Computed values

MnTe (manganese telluride) (P6_3/mmc) (-2% (0001) biaxial strain) was studied in DFT-r2SCAN, where its magnetization M equals 0.0 μB per atom.

Within DFT-HSE06, Mo2CrSi6 (molybdenum chromium silicide) (C222) is found to have a computed bandgap energy of 0.6 eV.

CdHfSiO5 (C2/c) was studied in DFT-PBEsol, where its formation energy per atom equals -2.7 eV per atom.

Mn3FeZn12 (Im-3m) was studied in MACE-MPA-0 (machine-learned potential) (remark: without LO-TO splitting), where its maximum zone-center phonon frequency (no LO-TO splitting) equals 204 cm⁻¹.

4H-ZnS (P63mc) was studied in PBE0, where its computed bandgap energy equals 4.2 eV. As measured, it has a band gap of 3.85 eV (4H).

Within r2SCANh, ZrO2 (zirconium oxide) (Pca2_1) is found to have a computed minimum direct band gap of 5.467 eV. Measurements on ZrO2 (monoclinic, P21/c) find a smallest direct gap of 5.3 eV (electron energy loss spectroscopy).

Within v2-sregTM, CrRh2Te4 (chromium rhodium telluride) (C2/m) is found to have a density of states within about 0.2 eV of the Fermi energy of 0.567 states/eV per atom, a spin polarization ratio near the Fermi energy of -4.17 % and a largest on-site spin moment of 3.069 Bohr magnetons.

TaCo3Al2 intermetallic (P4/mmm) was studied in PBEsol+DMFT, where its long-time d-shell moment in the paramagnet (maximum over sites) equals 0.135 Bohr magnetons, its max. d-shell μ_inst equals 1.392 Bohr magnetons and its ratio of the quasiparticle effective mass to the band mass equals 1.292.

Within rev-vdW-DF2, WMoSSe3 (P2_1/m) (pressure: 1 GPa) is found to have a computed minimum direct band gap of 1.166 eV.

Within DFT-PBEsol, BaAg2As2 (I4/mmm) (on the lattice of BaMn2As2) is found to have an average nearest-neighbor distance ⟨d_NN⟩ of 2.750 Å and an average distance from the Ag site to its 4 nearest neighbors of 2.629 Å.

Ti8V3CrIr4 (Pm-3m) was studied in PBEsol+DMFT, where its long-time d-shell moment in the paramagnet (maximum over sites) equals 1.615 Bohr magnetons, its max. d-shell μ_inst equals 2.390 Bohr magnetons and its ratio of the quasiparticle effective mass to the band mass equals 2.373.

GeMg3O4 (R-3m) was studied in DFT-r2SCAN, where its density equals 4.266 g cm⁻³, its average nearest-neighbor distance ⟨d_NN⟩ equals 2.137 Å, its a equals 3.031 Å, its c-axis length equals 30.76 Å and its average distance from the Ge site to its 6 nearest neighbors equals 2.352 Å.

Ca2Pt intermetallic (Fm-3m) was studied in SevenNet-l3i5 (machine-learned potential), where its incompressibility equals 42 GPa.

Within DFT-r2SCAN, PbMg2Cl6 (lead magnesium chloride) (P-31m) is found to have a density of 3.447 g cm⁻³, an average nearest-neighbor distance ⟨d_NN⟩ of 2.545 Å, an a of 6.479 Å, a c-axis length of 6.210 Å and an average distance from the Mg site to its 6 nearest neighbors of 2.499 Å.

Within DFT-PBEsol, BeAl2SiN4 (I-42m) is found to have a frequency of the lowest Γ-point optical mode (negative values denote imaginary frequencies) of 368.0 cm⁻¹, a direction-averaged optical dielectric constant of 4.621, a static refractive index n(0) averaged over directions of 2.150 and a birefringence (n_e − n_o) of 0.000.

BaPO3 (Fm-3m) was studied in DFT-r2SCAN, where its formation energy per atom equals -2.1 eV per atom.